Within r2SCAN+rVV10, rhombohedral BaSrO2 [R-3m] is found to have a change of the mean refractive index with pressure of 2.23 10⁻³ per GPa, a largest stress-optic coefficient of 5.1 per TPa, a largest acousto-optic figure of merit for longitudinal sound of 1.04 10⁻¹⁵ s³/kg and a largest Brillouin figure n⁷p²/ρv of 53.0 10⁻⁹ m² s/kg. RbCu3S2 [C2/m] was studied in r2SCAN+rVV10, where its mean electron mass equals 0.31 m_e. cubic CsGeBr3 was studied in r²SCAN, where its net moment equals 0.00 μB/atom. Within r²SCAN, monoclinic Sr3UO6 [P21/c] is found to have a density of 6.13 g/cm³, an energy above competing phases of 6 meV/atom and a cohesive energy of 6.14 eV/atom. Within r2SCAN, with a core hole, Tm2Ir3Al [P63/mmc] (element: Al) is found to have a mean Al 2p3/2 binding energy with a core hole of 71.76 eV and a range of the Al 2p3/2 binding energies over the sites of 0.00 eV. Within a calculation of effective masses (r2SCAN on HSE06's structure, without spin-orbit coupling), BiGeAsO6 [P312] is found to have a mean hole mass of 0.61 mₑ, a density-of-states mass of the electrons of 0.44 mₑ, an electron mass in the lightest direction of 0.39 mₑ, an electron mass in the heaviest direction of 0.62 mₑ, an electrons' distance to the next band at their edge of 1.27 eV and a density-of-states mass of the holes of 0.97 mₑ. Within r²SCAN, CsScO2 [P63/mmc] is found to have an energy of formation of -2.80 eV/atom. LuAlCO [P63mc] was studied in HSE, where its calculated band gap equals 2.30 eV. Within HSE, rhombohedral NaLi2GaF6 [R3] is found to have a calculated least direct gap of 9.01 eV. Within HSE, hexagonal KMgP [P63/mmc] is found to have a calculated band gap of 1.78 eV. Within r²SCAN, NaGaSi [P4/nmm] is found to have a volume of 20.7 Å³/atom. Within anisotropic Eliashberg theory in PBEsol, tetragonal SrLuAu4 [P4/mmm] is found to have a superconducting temperature by anisotropic Eliashberg theory of 0.0 K. Within PET-MAD, anharmonic (SCPH), on a structure that the potential relaxed and DFT didn't, trigonal Na2Sb(AsF6)F6 [P312] (temperature: 300) is found to have an anharmonicity σ, without zero-point motion, at 300 K by SCPH in a learned potential of 0.26. Within rev-vdW-DF2, BaCaH2I2 [P4mm] is found to have a density of 4.61 g/cm³ and an energy above competing phases of 64 meV/atom. Hg4TaCl6 [Cmcm] was studied in r2SCAN+rVV10, from the Fermi surface, where its mean plasma frequency equals 3.93 eV. ZrSi2-type HfGe2 was studied in r²SCAN, where its resistivity at 300 K of a square wire 8 nm wide in r2SCAN equals 38.4 μΩ cm. LiSnP [P63mc] was studied in HSE, where its calculated band gap equals 0.63 eV. Within optB86b-vdW, monoclinic Te3I2 [C2/m] is found to have a density of 5.67 g/cm³. Within vdW-DF3-opt2, NbSCl [Pmmn] is found to have a volume of 19.3 Å³/atom. Within r2SCAN+rVV10, tetragonal BaAl2Te4 [P4/nbm] is found to have a change of the mean refractive index with pressure of 47.79 10⁻³ per GPa, a largest stress-optic coefficient of 30.27 per TPa, a largest acousto-optic figure of merit for longitudinal sound of 78 10⁻¹⁵ s³/kg and a largest Brillouin figure n⁷p²/ρv of 1611.5 10⁻⁹ m² s/kg. rhombohedral MgGe3Te4 [R3m] was studied in r2SCAN+rVV10, where its volume equals 26.7 Å³/atom. Within HSE, monoclinic Na2HfO3 [C2/m] is found to have a calculated least direct gap of 6.49 eV. Experimentally, BiBr0.5I0.5 (alloy, C2/m) has a band gap of 0.1 eV (77 K, laser ARPES on cleaved). Bi2IBr [C2/m] was studied in HSE, where its calculated band gap equals 1.05 eV. Within r2SCAN+rVV10, tetragonal Ca2Mn4As3P [P4mm] is found to have a density-of-states mass of the electrons of 1.02 mₑ, an electron mass in the lightest direction of 0.52 mₑ, an electron mass in the heaviest direction of 1.30 mₑ, an electrons' distance to the next band at their edge of 0.05 eV, a density-of-states mass of the holes of 2.37 mₑ and a hole mass in the lightest direction of 0.41 mₑ.